Nb3Zr2W3 in Immm, +1.2% shear strain between [100] and [001]
functional: r²SCAN
density of states within about 0.2 eV of the Fermi level: 1.000 states/eV per atom
energy relative to the unstrained cell: 0.407 meV/atom
shear stress: 0.621 GPa

Lu2Nb2SiO9 in C2/m
functional: r²SCAN
remark: doubtful: the gap is so narrow that the bands may be inverted
hole mass (harmonic mean over directions): 1.888 m_e

tetragonal TiPt9Cu2 in I4/mmm, no. 139, I4/mmm configuration, 67% heteroatomic pairs
functional: MACE-MPA-0 (machine-learned potential)
transverse speed of sound in a polycrystal: 2.174 km/s
elastic Debye temperature: 294.6 K

triclinic Li4TiV3O8 in P-1, no. 2
functional: PBE+U
largest spin moment on one atom: 2.440 μB

tetragonal CaLiBi in P4/nmm, no. 129
functional: PBEsol
elastic constant C13: 22.47 GPa
elastic constant C33: 45.53 GPa
elastic constant C44: 26.75 GPa
Poisson's ratio (Hill average): 0.209
longitudinal speed of sound in a polycrystal: 3.510 km/s
transverse speed of sound in a polycrystal: 2.129 km/s

monoclinic ordered Ta2In0.5Ga0.5 in C2/m, no. 12
functional: BLYP
remark: doubtful: the average over energy may be far from the value at the Fermi level itself, and can even change the other way
density of states within about 0.2 eV of the Fermi level: 0.821 states/eV per atom

β-Zr in Im-3m, no. 229
functional: PET-OMat-S (machine-learned potential)
volume: 23 Å³/atom
experiment: volume = 23.72 Å³/atom (diffraction)

orthorhombic ZnAl2O4 in Cmcm, no. 63
functional: PBEsol
onset of strong absorption (10 per μm): 5.126 eV
reflectance at 589 nm: 10.84 %
refractive index at 589 nm: 1.982
extinction coefficient at 589 nm: 0.000
refractive index at 193 nm: 2.262
extinction coefficient at 193 nm: 0.407
experiment: ZnAl2O4 (gahnite, Fd-3m): refractive index = 1.8 (at 589 nm, approximate value)

monoclinic C2H6Hg2O6S2 in C2/c, no. 15, at a pressure of 3 GPa
functional: r2SCAN+D3(BJ)
longest distance from Hg to its first shell of neighbours: 2.254 Å
change in volume: -10.02 %

rhombohedral Na4CdAs2 in R-3m, no. 166
functional: HSE06
calculated band gap: 1.0 eV

monoclinic Mg4CdZnS6 in P2/m, no. 10
functional: r²SCAN
hole mass (harmonic mean over directions): 0.797 m_e

KP3O8 in C2/m
functional: r²SCAN
onset of strong absorption (10 per μm): 7.600 eV
reflectance at 589 nm: 5.652 %
refractive index at 589 nm: 1.624
extinction coefficient at 589 nm: 0.000
refractive index at 193 nm: 1.850
extinction coefficient at 193 nm: 0.033

orthorhombic Ca3ScNSb2 in Immm, no. 71, uniaxial strain ε = +1% along [010]
functional: HSE06
calculated smallest direct gap: 0.743 eV
energy relative to the unstrained cell: 0.723 meV/atom
uniaxial stress, positive in tension: 1.240 GPa

rhombohedral Pb2BiNbO6 in R3, no. 146
functional: r2SCAN+rVV10
volume: 16 Å³/atom

monoclinic BaBiO3 in C2/m, no. 12, uniaxial strain ε = +4.5% along [001]
functional: SCAN
calculated band gap: 0.2 eV

Sc4InGaC2 in R-3m
functional: PET-MAD-S 1.6 (machine-learned potential)
lowest optical phonon at the zone centre (negative if imaginary): 51.50 cm⁻¹

tetragonal ordered Hf3Zr0.5Ti0.5O in P4/mmm, no. 123
functional: SevenNet-l3i5 (machine-learned potential)
bulk modulus: 120 GPa

HfNbCoSi2 in C2/m
functional: r²SCAN
lattice constant a: 9.624 Å
lattice constant b: 3.817 Å
lattice constant c: 9.189 Å
density: 8.729 g/cm³
mean distance to the nearest neighbour: 2.404 Å
β of the conventional cell: 119.4 °

rhombohedral AsCl3 in R-3, no. 148, at a pressure of 6 GPa
functional: r2SCAN+D3(BJ)
lowest optical phonon at the zone centre (negative if imaginary): 87.01 cm⁻¹

tetragonal La2Ti2O5Se2 in I4/mmm, no. 139
functional: r²SCAN
energy of formation: -3.1 eV/atom

monoclinic ordered MgSnP1.5Sb0.5 in C2, no. 5
functional: PBEsol
volume: 27 Å³/atom

orthorhombic Fe3Ir13 in Amm2, no. 38
functional: LDA
net moment: 0.4 μB/atom

cubic Pb7SnTe8 in Fm-3m, no. 225
functional: r²SCAN
bulk modulus: 42 GPa

orthorhombic Cu4Zn3 in Immm, no. 71, at a pressure of 2.5 GPa
functional: r²SCAN
volume: 12 Å³/atom